According to GGA-PBE, beta-NiZn (space group Pm-3m) has a mean atomic volume of 12 A^3/atom. In the lab, it shows a volume of 12.30 Å³/atom (diffraction).
At the PET-MAD-S 1.6 (machine-learned potential) level, monoclinic ordered Ge0.25Si0.75O2 (space group C2/m, no. 12) ((100) plane strained biaxially by +2%) shows a mean atomic volume of 8 A^3/atom.
At the PBE+D3(BJ) level, rock-salt zinc monoxide shows a mean atomic volume of 10 A^3/atom. In experiments on ZnO (P63mc), the volume is 11.80 Å³/atom (diffraction).
According to GGA-PBE, cubic intermetallic Zr6Fe7Al16 (space group Fm-3m, no. 225) has a mean atomic volume of 15 A^3/atom.
According to PET-OMat-S (machine-learned potential), monoclinic ordered Sc0.875Ga0.125N (space group P2/m, no. 10) has a mean atomic volume of 11 A^3/atom.
At the r²SCAN level, AlB2-type vanadium diboride shows a mean atomic volume of 8 A^3/atom. Experimentally, VB2 (P6/mmm) has a volume of 7.82 Å³/atom (diffraction).
According to AM05, calcite LuBO3 (space group R-3c) has a mean atomic volume of 11 A^3/atom. Measurements on it find a volume of 11.31 Å³/atom (diffraction).
According to PBEsol+D3(BJ), ilmenite-type ZnSiO3 (space group R-3) has a mean atomic volume of 9 A^3/atom. In the lab, ZnSiO3 (C2/c) shows a volume of 11.05 Å³/atom (diffraction).
According to MACE-MPA-0 (machine-learned potential), orthorhombic ordered Co2Si0.25Ge0.75 (space group Imm2, no. 44) (under an applied pressure of 16 GPa) has a mean atomic volume of 11 A^3/atom.
At the AM05 level, CaCoNiP2 (space group I-4m2) shows a mean atomic volume of 14 A^3/atom.
According to PET-MAD-S 1.6+D3(BJ) (machine-learned potential), Sc4InN5 (space group R-3m) (+0.8% biaxial strain in the (0001) plane) has a mean atomic volume of 12 A^3/atom.
At the GGA-PBE level, monoclinic C3Hf2N3Zr4 (space group C2/m, no. 12) ((100) plane strained biaxially by -1.2%) shows a mean atomic volume of 12 A^3/atom.
At the SevenNet-l3i5 (machine-learned potential) level, L12 Ni3Fe (space group Pm-3m) (+1% biaxial strain in the (001) plane) shows a mean atomic volume of 11 A^3/atom. In the lab, unstrained Ni3Fe (Pm-3m) shows a volume of 11.14 Å³/atom (diffraction).
According to vdW-DF-cx, B1 magnesium selenide has a mean atomic volume of 21 A^3/atom.
According to GGA-PBE, trigonal molybdenum niobium aluminum carbide (Mo3Nb3Al2C4) (space group P-3m1, no. 164) (-0.5% strain applied along the [11-20] axis) has a mean atomic volume of 13 A^3/atom.
At the GGA-PBEsol level, cubic elemental manganese (space group Fm-3m, no. 225) shows a mean atomic volume of 10 A^3/atom. In the lab, Mn (I-43m) shows a volume of 12.21 Å³/atom (298 K, diffraction).